We ran PBE bands corrected to HSE06 with PBE electron-phonon scattering, in energy-diffusion and device equations on 20 µm of 2H-AlGaN2, doped to 2.8e16 cm⁻³ and found that its breakdown voltage is 1460 V and its peak field at breakdown is 4.11 MV/cm.
We ran r²SCAN+rVV10 on the (001) facet of Br2O2TlY (P21/m) and found that its semilocal ionisation energy is 7.65 eV and its semilocal electron affinity is 5.84 eV.
We ran r²SCAN+rVV10 on Br3ClCu4 (P-43m) and found that its density is 5.16 g/cm³, its energy above competing phases is 55 meV/atom and its cohesive energy is 3.15 eV/atom.
When Ba2Se4Si (P21/m) is calculated with r²SCAN+rVV10, the net magnetic moment is 0.00 μB/atom.
When RbI2 (P4/mmm) is calculated with r²SCAN+rVV10, the net magnetic moment is 0.00 μB/atom.
We ran a hybrid's calculation of manganese's light (HSE06 ΔSCF on r²SCAN+U's structure, scaled to measurement) on CdO7P2Sr (P21/c) and found that its energy of Mn²⁺'s emission is 1.95 eV.
When FeGe3La (I4mm) is calculated with DFT (PBE), the volume is 19.1 Å³/atom. In experiments on it, the volume is 19.01 Å³/atom (295 K, diffraction).
When MgAl2Te4 (R-3m) is calculated with r²SCAN+rVV10, the formation energy is -0.66 eV/atom.
When Ge with 45% Si, doped with 10^17.8 cm⁻³ Ga, grown at 600 °C with 10^−1 bar of hydrogen, annealed at 300 °C is calculated with r²SCAN, the log10 of the holes per cm³ is 17.72 and the supersaturation is -0.767 eV.
When IrPd2Zn3 (Cmmm) is calculated with DFT (r2SCAN), the net magnetic moment is 0.00 μB/atom.
We ran hybrid DFT (HSE06) on I6PoRb2 (Fm-3m) and found that its computed least direct gap is 2.45 eV.
When Al12CaO27Si4 (P-3) is calculated with DFT (r2SCAN), the volume is 8.9 Å³/atom.